{"formula": "ScAgSi", "sg": "P-6m2", "xc": "GGA-PBEsol", "electronic DOS in a window of about ±0.2 eV centered on the Fermi energy [states/eV per atom]": 0.488, "Fermi-surface average of vF [10⁵ m/s]": 4.940, "shear modulus (VRH average) [GPa]": 62.32, "VRH Young's modulus [GPa]": 157.7, "elastic stiffness c11 [GPa]": 222.5, "elastic stiffness c12 [GPa]": 91.64}
{"formula": "cadmium mercury oxide (Cd2HgO3)", "sg": "R-3m", "xc": "HSE", "E_f [eV atom⁻¹]": -0.8}
{"formula": "europium lanthanum palladium antimonide (EuLaPd2Sb2)", "sg": "P-3m1", "xc": "GGA-PBEsol", "E_f [eV atom⁻¹]": -1.1}
{"formula": "Mo-Ru-Ni compound Mo6RuNi", "sg": "Pm-3", "xc": "r²SCAN", "V/N [Å³ per atom]": 15}
{"formula": "Pd2AgGa", "sg": "P4/mmm", "xc": "RPA@r2SCAN", "E_f [eV atom⁻¹]": -0.5}
{"formula": "AlGa7As7Sb", "sg": "R3m", "xc": "DFT-LDA", "remark": "doubtful: it includes the strain energy of another functional's geometry", "E_f [eV atom⁻¹]": -0.3}
{"formula": "cesium tin mercury bromide (Cs2SnHgBr6)", "sg": "R-3", "case": "+3.6% biaxial strain in the (0001) plane, other dimensions held", "xc": "evGW0@r2SCAN", "calculated direct band gap [eV]": 2.231}
{"formula": "calcium magnesium selenide (CaMg3Se4)", "sg": "Cm", "xc": "r²SCAN", "calculated band gap Eg [eV]": 3.2}
{"formula": "calcium vanadium zinc fluoride (CaVZnF6)", "sg": "P312", "case": "+3.6% biaxial strain in the (0001) plane", "xc": "GGA-PBEsol", "remark": "without LO-TO splitting", "highest optical phonon frequency at Γ [1/cm]": 427}
{"formula": "LiNaH4O2BrI", "sg": "Pm", "case": "at 4 GPa", "xc": "r²SCAN", "a [Å]": 5.258, "b lattice parameter [Å]": 4.148, "cell length c [Å]": 6.266, "mass per unit volume [g/cm³]": 3.317, "average nearest-neighbour interatomic distance [Å]": 1.481, "distance from lithium to the closest atom in its first coordination shell [Å]": 1.925}
{"formula": "Zn3MgSe3Te", "sg": "P3m1", "xc": "GGA-PBEsol", "lowest q = 0 optical phonon frequency ν_opt (minus sign if imaginary) [1/cm]": 37.42}
{"formula": "In2Zn2Ag2Se5S", "sg": "P1", "xc": "GGA-PBEsol", "remark": "doubtful: it relaxed to a cell whose proportions differ from the given one's by over 8%", "K0 [GPa]": 58}
{"formula": "rhodium phosphide (RhP)", "sg": "Cmcm", "experimental value": "RhP (phase not stated): band gap 0 eV (a metal, no gap)", "xc": "HSE", "calculated band gap Eg [eV]": 0.0}
{"formula": "orthorhombic-I HfO2", "sg": "Pbca", "experimental value": "HfO2 (monoclinic, P21/c): smallest direct gap 5.61 eV (powder, 300 K, diffuse reflectance)", "xc": "DD-RSH-CAM", "calculated direct band gap [eV]": 7.217}
{"formula": "TiNiCuAl", "sg": "F-43m", "xc": "EAM (force field)", "V/N [Å³ per atom]": 14}
{"formula": "β-As2Te3", "sg": "R-3m", "case": "-0.8% biaxial strain in the (0001) plane", "experimental value": "unstrained As2Te3 (C2/m): volume 28.35 Å³/atom (300 K, diffraction)", "xc": "HSE06+D3(BJ)", "V/N [Å³ per atom]": 26}
{"formula": "Sr2Mg3O5", "sg": "Immm", "xc": "GGA-PBEsol", "lowest q = 0 optical phonon frequency ν_opt (minus sign if imaginary) [1/cm]": -102.5, "mean clamped-ion dielectric constant": 3.810, "n∞ (orientational average)": 1.952}
{"formula": "Sr4GeTeI2", "sg": "P2/m", "case": "-1.5% uniaxial strain along [100]", "xc": "HISS", "calculated direct band gap [eV]": 0.798, "ΔE vs. the undeformed cell [meV atom⁻¹]": 1.088, "uniaxial stress (tension positive) [GPa]": -0.597}
{"formula": "MgCd3SSe3", "sg": "R3m", "case": "-1% biaxial strain in the (0001) plane", "xc": "HSE", "out-of-plane strain ε⊥ for the (0001) orientation [%]": 0.831}
{"formula": "Ruddlesden–Popper Ta2SrK2O7", "case": "at 3 GPa", "xc": "AK13", "mean clamped-ion dielectric constant": 3.712, "n∞ (orientational average)": 1.927, "birefringence n∥ − n⊥ relative to the optic axis": -0.117}
{"formula": "yttrium silver sulfide (YAgS2)", "sg": "P2_12_12_1", "xc": "GGA-PBEsol", "calculated direct band gap [eV]": 1.318}
{"formula": "Hg2MgSeTe2", "sg": "P3m1", "case": "on the lattice of CdHg2SeTe2", "xc": "r²SCAN", "average nearest-neighbour interatomic distance [Å]": 2.753, "average distance from the Mg site to its 4 nearest neighbors [Å]": 2.798}
{"formula": "YGaCu2Te4", "sg": "P2/m", "xc": "optPBE-vdW", "V/N [Å³ per atom]": 28}
{"formula": "strontium antimonide (SrSb3)", "sg": "C2/m", "xc": "N12", "electronic DOS in a window of about ±0.2 eV centered on the Fermi energy [states/eV per atom]": 0.160}
{"formula": "Ba4S3Te", "sg": "Pmmm", "xc": "MACE-MPA-0 (machine-learned potential)", "largest normal-mode wavenumber at the simulation cell's Brillouin-zone center [1/cm]": 195.1}
{"formula": "NaHClBr", "sg": "Cm", "case": "-0.75% biaxial strain in the (100) plane", "xc": "GGA-PBEsol", "remark": "without LO-TO splitting", "highest optical phonon frequency at Γ [1/cm]": 1200}
{"formula": "PtRbO6I", "sg": "P312", "xc": "GGA-PBEsol", "shear modulus (VRH average) [GPa]": 25.26, "VRH Young's modulus [GPa]": 65.92, "elastic stiffness c11 [GPa]": 160.9, "elastic stiffness c12 [GPa]": 82.47, "elastic stiffness c13 [GPa]": 20.02}
{"formula": "sodium lithium hydride (Na3LiH4)", "sg": "Pm-3m", "xc": "DFT-LDA", "speed of sound (shear waves, polycrystal) [km s⁻¹]": 4.295, "Debye temperature from elastic wave velocities [K]": 618.4}
{"formula": "BiCaBS4", "sg": "C2/m", "xc": "r²SCAN", "static dielectric constant ε0": 28}
{"formula": "Cd2Sn2Se3Te", "sg": "Pm", "xc": "GGA-PBEsol", "mass per unit volume [g/cm³]": 5.533, "average nearest-neighbour interatomic distance [Å]": 2.772, "a [Å]": 6.093, "b lattice parameter [Å]": 4.868, "cell length c [Å]": 8.365, "conventional unit cell angle β [degrees]": 90.03}
{"formula": "Pd2SSe", "sg": "P-4m2", "xc": "r²SCAN", "V/N [Å³ per atom]": 20}
{"formula": "Y2ScInN4", "sg": "P4/mmm", "case": "-1% biaxial strain in the (001) plane", "xc": "GGA-PBEsol", "remark": "without LO-TO splitting", "highest optical phonon frequency at Γ [1/cm]": 484}